DFT results

Crystal; Symmetry; Case; Theory; Remark; Result; measured
SrBi2O4 (strontium bismuth oxide); C2/m, No. 12; under 2 GPa; r2SCAN+D3(BJ); doubtful; harmonic average of the effective mass of holes over crystal directions 1.518 m_0; -
In4P2BiSb; Pmm2, No. 25; -; revTPSS; -; E_f 0.0 eV atom⁻¹; -
Ag7Zr6F31; R-3; -0.5% uniaxial strain along [11-20]; r2SCAN; -; average volume per atom 12 Å³/atom; unstrained Ag7Zr6F31 (R-3): volume 12.61 Å³/atom (diffraction)
Ag2CuSn intermetallic; P4/mmm, No. 123; -; PET-OMat-S (machine-learned potential); -; "stiffness matrix element C44 20.77 GPa; Poisson's ratio νH in the Hill approximation 0.396; longitudinal wave speed cL in a polycrystal 3.360 km/s; aggregate shear-wave velocity VS 1.392 km/s; θD^el 179.4 K"; -
HgGaBr4 (mercury gallium bromide); P-1, No. 2; under biaxial strain of +3% in the (001) plane; rev-vdW-DF2; -; calculated Eg 2.2 eV; -
Bi3SbSe2Te4; Pm, No. 6; +2% biaxial strain parallel to (010), zero out-of-plane strain; GW (G0W0 from r2SCAN); -; calculated Eg 0.7 eV; -
NaNCO; Cm, No. 8; -; r2SCAN+rVV10; doubtful; harmonic average of the effective mass of holes over crystal directions 2.484 m_0; -
ordered Cs0.5Na2.5As; Immm, No. 71; -; BEEF-vdW; without LO-TO splitting; maximum zone-center phonon frequency (no LO-TO splitting) 239 cm⁻¹; -